First-principles data

formula; symmetry; system; functional; remark; result; experiment
Nb2SrO6; P-31m, no. 162; -; GGA-PBEsol; -; volume 14.2 Å³ per atom; Nb2SrO6 (P21/c): volume 13.18 Å³/atom (diffraction)
FeAlSr6O2; Fm-3m, no. 225; uniaxially strained by -1.5% along [111]; LDA; -; "electronic density of states near the Fermi level (within about 0.2 eV) 1.232 states/eV per atom; spin polarization around the Fermi energy -53.60 %; largest on-site spin moment 2.771 μB"; -
Al2NiCo; P4/mmm, no. 123; -; HSE06; -; net magnetic moment μ 0.34 Bohr magnetons per atom; -
MgHg2ZnS4; I-42m; -; LDA; -; ΔEf -0.72 eV atom⁻¹; -
LaScIr; P4/nmm; -; PET-MAD-S 1.6 (machine-learned potential); doubtful: it relaxed to a cell whose proportions differ from the given one's by over 8%; volume 23.6 Å³ per atom; -
CuZn3O4; Pm-3m, no. 221; -; HSE06+D3(BJ); -; bulk elastic modulus 204 GPa; -
CuK2F2Br2; C2/m, no. 12; -; GGA-PBEsol; without LO-TO splitting; highest Γ-point phonon frequency 518 1/cm; -
VPt2S3Se3; P3m1; -; r2SCAN+rVV10; -; "electronic density of states near the Fermi level (within about 0.2 eV) 0.285 states/eV per atom; spin polarization around the Fermi energy 62.45 %; largest on-site spin moment 1.475 μB"; -
Pb3S2Se; P-3m1, no. 164; -; GGA-PBEsol; -; "lattice parameter a 4.220 Å; lattice parameter c 10.33 Å; density 7.966 g/cm³; mean NN distance 2.971 Å"; -
Zn2HfMg; Fm-3m, no. 225; -; r²SCAN; -; volume 17.1 Å³ per atom; -
Sn2Zr6O; Fm-3m, no. 225; -; SG4; -; volume 19.5 Å³ per atom; -
In2SrBa2As4; C2/m, no. 12; -; PET-MAD-S 1.6 (machine-learned potential); -; ΔEf -1.07 eV atom⁻¹; -
Ag3As; Pmmn, no. 59; -; rSCAN; doubtful: it includes the strain energy of another functional's geometry; ΔEf 0.08 eV atom⁻¹; -
GaScN2; P2/m, no. 10; -; RPA@r2SCAN; -; ΔEf -1.09 eV atom⁻¹; -
ZnHg2MgTe4; P3m1, no. 156; -; r2SCAN+SOC; -; volume 33.2 Å³ per atom; -
Al6P5As; C222, no. 21; pressurized to 1 GPa; r²SCAN; -; "wavenumber of the lowest-lying optical phonon at the Brillouin zone centre (negative if imaginary) 120.5 1/cm; average lattice thermal conductivity at 300 K 51.81 W/mK; Tr(κL)/3 at 300 K with zero isotopic mass variance 51.81 W/mK"; -
diamond-cubic Ge; -; -; M06-SX; -; theoretical VBM–CBM gap 0.84 eV; -
Cu2Y2Zn2As3P; Cm, no. 8; -; HSE06; -; theoretical VBM–CBM gap 0.52 eV; -
Sr2In2O5; I-42m; -; HLE16; -; theoretical VBM–CBM gap 2.85 eV; -
HfSrN2; P4/nmm, no. 129; in the BaHfN2 lattice; HSE06; -; theoretical direct gap Eg,dir 2.674 eV; -
Cs2KZrOH5; I4mm; +0.5% uniaxial strain along [100]; LDA; -; theoretical VBM–CBM gap 1.50 eV; -
15R-SiC; R3m, no. 160; uniaxially strained by +1.6% along [11-20]; non-SCC DFTB (tight binding); without LO-TO splitting; highest Γ-point phonon frequency 794 1/cm; unstrained SiC (15R, R3m): highest zone-centre phonon 965 cm⁻¹ (Raman)
Ti4Pt4In2BiSb; I-4; +4.5% uniaxial strain along [110], other dimensions held; r²SCAN; -; "elastic strain energy 25.71 meV atom⁻¹; uniaxial stress σ (positive in tension) 8.709 GPa"; -
InSc3Sr2O8; Cm, no. 8; -; B3LYP; -; volume 13.1 Å³ per atom; -
Al4Ag2MoNb; P-4m2, no. 115; -; PET-OMat-S (machine-learned potential); without LO-TO splitting; highest Γ-point phonon frequency 367 1/cm; -
Zn3AuPd2; P4/mmm, no. 123; pressurized to 2.5 GPa; PBEsol+SOC; -; electronic density of states near the Fermi level (within about 0.2 eV) 0.299 states/eV per atom; -
SnZnO3; C2/m, no. 12; -; GGA-PBEsol; -; bulk elastic modulus 129 GPa; -
AlAg2Lu3; P-3m1, no. 164; -; r²SCAN; -; "ρph(300 K) in the ab plane 32.06 uOhm cm; phonon-limited electrical resistivity ρc at 300 K 44.18 uOhm cm; electron-phonon coupling parameter 0.464; electronic MFP λe (T = 300 K) 4.383 nm"; -
ReO3-type WO3; -; +4.5% shear deformation between [001] and [110]; HISS+SOC; -; wavenumber of the lowest-lying optical phonon at the Brillouin zone centre (negative if imaginary) -301.8 1/cm; -
Sn6SiC; P3m1; -0.75% biaxial strain in the (0001) plane; HSE06; -; theoretical VBM–CBM gap 0.00 eV; -
Al2B3As3Sb2; Imm2, no. 44; -; GGA-PBEsol; -; ΔEf 0.19 eV atom⁻¹; -
GaRuMg; Pmmm, no. 47; -; GGA-PBEsol; -; bulk elastic modulus 108 GPa; -